crystal & system & functional & cell volume per atom [Å3/atom] & experiment \\
\hline
fcc Cu & at 4.5 GPa & GFN1-xTB (tight binding) & 13.2 & Cu (Fm-3m) at ambient pressure: volume = 11.81 Å³/atom (diffraction) \\